Computed values

According to OFR2, Ba<sub>5</sub>V<sub>5</sub>O<sub>14</sub> (space group P-3m1) (remark: doubtful: it includes the strain energy of another functional's geometry) has a ΔE<sub>f</sub> of -2.83 eV atom⁻¹.

At the MS0 level, Ga<sub>3</sub>PAs<sub>2</sub> (space group C2) (remark: doubtful: it includes the strain energy of another functional's geometry) shows a ΔE<sub>f</sub> of -0.38 eV atom⁻¹.

At the LDA level, Co<sub>5</sub>Pd (space group P-3m1) (remark: doubtful: it includes the strain energy of another functional's geometry) shows a ΔE<sub>f</sub> of 0.11 eV atom⁻¹.

According to r²SCAN, ordered BaSe<sub>0.25</sub>Te<sub>0.75</sub> (space group Cmmm) has a ΔE<sub>f</sub> of -2.17 eV atom⁻¹.

At the MS-B86bl level, ScNbO4 (space group C2/m) (remark: doubtful: it includes the strain energy of another functional's geometry) shows a ΔE<sub>f</sub> of -3.01 eV atom⁻¹.

According to GGA-PBEsol, Rh<sub>3</sub>Co<sub>7</sub> (space group Amm2) has a ΔE<sub>f</sub> of 0.05 eV atom⁻¹.

At the rSCAN level, Sr<sub>3</sub>Ca<sub>3</sub>SnSi<sub>2</sub> (space group P-62c) (remark: doubtful: it includes the strain energy of another functional's geometry) shows a ΔE<sub>f</sub> of -0.57 eV atom⁻¹.

At the GGA-PBEsol level, CaFe2SiP (space group I4mm) shows a ΔE<sub>f</sub> of -0.76 eV atom⁻¹.

According to OFR2, MgNi<sub>2</sub>In<sub>4</sub> (space group R-3m) (remark: doubtful: it includes the strain energy of another functional's geometry) has a ΔE<sub>f</sub> of -0.14 eV atom⁻¹.

At the MS-B86bl level, Co4Cu (space group R-3m) (remark: doubtful: it includes the strain energy of another functional's geometry) shows a ΔE<sub>f</sub> of 0.02 eV atom⁻¹.

According to rev-vdW-DF2, a sheet of HfSHBr (space group R3m) (1 layer) has a ΔE<sub>f</sub> of -1.30 eV atom⁻¹.

According to r2SCAN+D3(BJ), ordered Sn<sub>0.75</sub>Ge<sub>0.25</sub>SSe (space group Pm) has a ΔE<sub>f</sub> of -0.44 eV atom⁻¹.

According to vdW-DF-C09, KOsF6 (space group R-3) has a ΔE<sub>f</sub> of -2.30 eV atom⁻¹.

According to LDA, a two-dimensional structure of In<sub>2</sub>Po<sub>5</sub> (space group C2/m) (number of layers: 1) has a ΔE<sub>f</sub> of -0.03 eV atom⁻¹.

According to rMS-RPBEl, CaY<sub>5</sub>Ru<sub>4</sub> (space group P4/mmm) (remark: doubtful: it includes the strain energy of another functional's geometry) has a ΔE<sub>f</sub> of -0.20 eV atom⁻¹.

According to GGA-PBEsol, BiAs<sub>3</sub>Se<sub>6</sub> (space group P2<sub>1</sub>/m) has a ΔE<sub>f</sub> of -0.17 eV atom⁻¹.

According to vdW-DF2, CuInSeS (space group P1) has a ΔE<sub>f</sub> of -0.51 eV atom⁻¹.

According to r²SCAN, AgRh<sub>3</sub>Ni<sub>3</sub>Pt<sub>2</sub> (space group Cm) has a ΔE<sub>f</sub> of 0.06 eV atom⁻¹.

At the r²SCAN level, Y<sub>3</sub>PSb<sub>2</sub> (space group I4/mmm) shows a ΔE<sub>f</sub> of -1.51 eV atom⁻¹.

At the HSE level, Ni<sub>3</sub>Cu<sub>2</sub>Al<sub>3</sub> (space group P-1) (remark: doubtful: it includes the strain energy of another functional's geometry) shows a ΔE<sub>f</sub> of -0.41 eV atom⁻¹.

According to SCAN, AgAl<sub>5</sub>Se<sub>8</sub> (space group P-42m) (remark: doubtful: it includes the strain energy of another functional's geometry) has a ΔE<sub>f</sub> of -0.89 eV atom⁻¹.

At the MACE-MPA-0 (machine-learned potential) level, ordered In<sub>0.4</sub>Al<sub>0.6</sub>P (space group C2) shows a ΔE<sub>f</sub> of -0.47 eV atom⁻¹.

According to r²SCAN, EuAgSeF (space group P4/nmm) (remark: doubtful: it includes the strain energy of another functional's geometry) has a ΔE<sub>f</sub> of -2.21 eV atom⁻¹.

At the PET-OMat-S (machine-learned potential) level, ZrCu<sub>4</sub>Al (space group F-43m) shows a ΔE<sub>f</sub> of -0.18 eV atom⁻¹.

When Ga7Te10 (R32) is measured, the formation enthalpy is -958 kJ/mol (relying on a tabulated enthalpy of Ga₂Te₃, at 298 K, by the electromotive force method). At the BEEF-vdW level, Ga<sub>7</sub>Te<sub>10</sub> (space group R32) (remark: doubtful: it includes the strain energy of another functional's geometry) shows a ΔE<sub>f</sub> of -0.33 eV atom⁻¹.

At the GGA-PBEsol level, Mo<sub>2</sub>Co<sub>2</sub>IrSi<sub>4</sub> (space group Cm) shows a ΔE<sub>f</sub> of -0.39 eV atom⁻¹.

According to PET-OMat-S (machine-learned potential), MgSc5Cu3Ni3 (space group Imm2) has a ΔE<sub>f</sub> of -0.36 eV atom⁻¹.

According to GGA-PBEsol, ZrTiAg (space group P4/nmm) has a ΔE<sub>f</sub> of -0.08 eV atom⁻¹.

According to MACE-MPA-0 (machine-learned potential), Pd4P (space group I41/a) has a ΔE<sub>f</sub> of -0.39 eV atom⁻¹.

According to GGA-PBEsol, Pd<sub>2</sub>AgGa (space group P4/mmm) has a ΔE<sub>f</sub> of -0.46 eV atom⁻¹.

At the PET-OMat-S (machine-learned potential) level, ordered Zr<sub>1.5</sub>Ti<sub>0.5</sub>TaGe<sub>2</sub> (space group Amm2) shows a ΔE<sub>f</sub> of -0.68 eV atom⁻¹.

According to LDA, Sc<sub>4</sub>TlIn<sub>3</sub>Se<sub>8</sub> (space group R-3m) (remark: doubtful: it includes the strain energy of another functional's geometry) has a ΔE<sub>f</sub> of -1.26 eV atom⁻¹.